Simulation summary

With r2SCAN meta-GGA, we obtain for SmPdGa3 (I-4m2) a density of states within about 0.2 eV of the Fermi energy of 0.962 states/eV per atom, a spin polarization near the Fermi level of 52.89 % and a maximum spin magnetic moment on a single atom of 5.333 Bohr magnetons.

With r²SCAN+SOC, we obtain for KBiO2 (R-3m) (on the lattice of RbBiO2) a hole effective mass (harmonic mean over directions) of 2.574 m_0.

Calculations on orthorhombic TiNb (Cmmm, orthorhombic) (+3% (010) biaxial strain) with DFT (PBE) yield a longest Ti–X distance (X = first-shell neighbor) of 2.922 angstrom and an out-of-plane strain ε<sub>⊥</sub> for the (010) orientation of -3.553 %.

With PET-OMat-S+D3(BJ) (machine-learned potential), we obtain for Mg2PCl (R3m) (remark: without LO-TO splitting) a highest optical phonon frequency at Γ of 398 cm⁻¹.

Calculations on cubic WMoO<sub>6</sub> (Fm-3m, cubic) (+3% (001) biaxial strain) with PBEsol+U yield a strain energy per atom of 39.40 meV atom⁻¹ and an average of the two in-plane principal stresses (tension taken as positive) of 15.10 GPa.

With DFT (PBEsol), we obtain for trigonal Cu<sub>2</sub>InScO<sub>4</sub> (P-3m1, trigonal) an enthalpy of formation of -1.77 eV atom⁻¹.

With r2SCAN meta-GGA, we obtain for MnPdPt2 (P4mm) a net spin moment of 1.03 Bohr magnetons per atom.

Calculations on tetragonal Ba<sub>4</sub>CaSn<sub>5</sub>O<sub>15</sub> (P4/mmm, tetragonal) with DFT (PBEsol) (remark: doubtful: it includes the strain energy of another functional's geometry) yield an enthalpy of formation of -2.31 eV atom⁻¹.

With r2SCAN meta-GGA, we obtain for orthorhombic FeNiB<sub>2</sub> (Amm2, orthorhombic) a net spin moment of 0.39 Bohr magnetons per atom.

With HSE06 hybrid DFT, we obtain for tetragonal BaCaTi<sub>2</sub>O<sub>6</sub> (I-42m, tetragonal) a computed band-gap energy of 3.54 eV.

Calculations on WMoSTe3 (Pmc21) (+1% biaxial strain in the (001) plane) with rev-vdW-DF2 yield a volume of 24.1 Å3/atom.

With DFT (PBE), we obtain for orthorhombic Hf<sub>4</sub>CP<sub>3</sub> (Pmmm, orthorhombic) a computed band-gap energy of 0.00 eV.

Calculations on a free-standing 2D crystal of diarsenic triselenide (As<sub>2</sub>Se<sub>3</sub>) (same cell size and shape as As<sub>2</sub>S<sub>3</sub>) with HSE06@PBE yield an ionization energy of 5.33 eV.

With DFT (PBE), we obtain for tetragonal YScN<sub>2</sub> (P4/mmm, tetragonal) (uniaxially strained by -4.5% along [100]) (remark: without LO-TO splitting) a highest optical phonon frequency at Γ of 508 cm⁻¹.

Calculations on tetragonal Cu<sub>2</sub>GaAlS<sub>4</sub> (I-4, tetragonal) with WC (remark: doubtful: it includes the strain energy of another functional's geometry) yield an enthalpy of formation of -0.73 eV atom⁻¹.

Calculations on rhombohedral Li<sub>8</sub>VO<sub>6</sub> (R-3, rhombohedral) (-2% (0001) biaxial strain) with DFT (PBE) yield an out-of-plane strain ε<sub>⊥</sub> for the (0001) orientation of 1.340 %.

Calculations on 15R-ZnS (R3m) with DFT (PBEsol) (remark: without LO-TO splitting) yield a highest optical phonon frequency at Γ of 338 cm⁻¹. In experiments on ZnS (F-43m), the highest zone-centre phonon is 277 cm⁻¹ (Raman scattering at room temperature).

With PET-OMat-S+D3(BJ) (machine-learned potential), we obtain for monoclinic TaNbN<sub>2</sub> (C2, monoclinic) (remark: without LO-TO splitting) a highest optical phonon frequency at Γ of 596 cm⁻¹.

With DFT (PBE), we obtain for orthorhombic ZrMnAl (Amm2, orthorhombic) a volume of 16.3 Å3/atom.

With PET-MAD-S 1.6 (machine-learned potential), we obtain for InBPAs (Pmm2) (remark: without LO-TO splitting) a highest optical phonon frequency at Γ of 619 cm⁻¹.

With DFT (PBE), we obtain for Li2MnV3O8 (R3m) a volume of 10.3 Å3/atom.

Calculations on trigonal In<sub>2</sub>AlP<sub>3</sub> (P3m1, trigonal) (+1.6% strain along [0001], no Poisson relaxation) with DFT (PBE) yield an average nearest-neighbor distance ⟨d<sub>NN</sub>⟩ of 2.486 angstrom, a smallest first-neighbour distance of indium of 2.549 angstrom and a longest In–X distance (X = first-shell neighbor) of 2.608 angstrom.

With DFT (PBE), we obtain for monoclinic Ga<sub>4</sub>PAsSb<sub>2</sub> (Pm, monoclinic) (uniaxially strained by +2.4% along [100]) an a-axis length of 6.036 angstrom, a unit-cell edge length b of 4.159 angstrom, a unit-cell edge length c of 8.344 angstrom, a mass density of 4.981 g/cm³, an average nearest-neighbor distance ⟨d<sub>NN</sub>⟩ of 2.498 angstrom and a smallest first-neighbour distance of phosphorus of 2.402 angstrom.

With DFT (PBEsol), we obtain for GaAlCO (P3m1) an a-axis length of 3.280 angstrom, a unit-cell edge length c of 5.024 angstrom, a mass density of 4.423 g/cm³, an average nearest-neighbor distance ⟨d<sub>NN</sub>⟩ of 1.940 angstrom, a smallest first-neighbour distance of carbon of 1.927 angstrom and a longest C–X distance (X = first-shell neighbor) of 1.945 angstrom.

With r2SCAN meta-GGA, we obtain for cubic columbium (Nb) (Im-3m, cubic) (pressurized to 2 GPa) a volume of 18.1 Å3/atom. As measured, Nb (Im-3m) at ambient pressure has a volume of 18.56 Å³/atom (diffraction).

With DFT (PBEsol), we obtain for rhombohedral TiIn<sub>3</sub>O<sub>6</sub> (R3, rhombohedral) (uniaxially strained by +3.6% along [11-20]) a density of states within about 0.2 eV of the Fermi energy of 0.318 states/eV per atom, a spin polarization near the Fermi level of 30.57 %, a maximum spin magnetic moment on a single atom of 0.194 Bohr magnetons, a strain energy per atom of 8.222 meV atom⁻¹ and a uniaxial tensile stress (negative in compression) of 6.070 GPa.

With PET-OMat-S+D3(BJ) (machine-learned potential), we obtain for tetragonal KLaSn<sub>2</sub>O<sub>6</sub> (P4/mmm, tetragonal) a volume of 13.6 Å3/atom.

With DFT (PBEsol), we obtain for alpha-nickel sulphide (P6<sub>3</sub>/mmc, hexagonal) (uniaxially strained by -1% along [1-100]) a volume of 12.7 Å3/atom. In experiments on unstrained NiS (P63/mmc), the volume is 13.60 Å³/atom (diffraction).

Calculations on tetragonal Hf<sub>2</sub>Au (I4/mmm, tetragonal) (+4.5% (001) biaxial strain) with DFT-LDA yield a computed band-gap energy of 0.00 eV.

Calculations on cubic tetranickel nitride (+1% biaxial strain parallel to (110), zero out-of-plane strain) with MACE-MPA-0 (machine-learned potential) yield a strain energy per atom of 2.759 meV atom⁻¹ and an average of the two in-plane principal stresses (tension taken as positive) of 4.292 GPa.

With DFT (PBE), we obtain for orthorhombic GaAlAsSb (Pmm2, orthorhombic) a wavenumber of the lowest-lying optical phonon at the Brillouin zone centre (negative if imaginary) of 66.42 cm⁻¹.

Calculations on rhombohedral Ti<sub>3</sub>TaCo<sub>12</sub> (R-3m, rhombohedral) (-1.2% (0001) biaxial strain) with EAM (force field) yield a volume of 12.4 Å3/atom.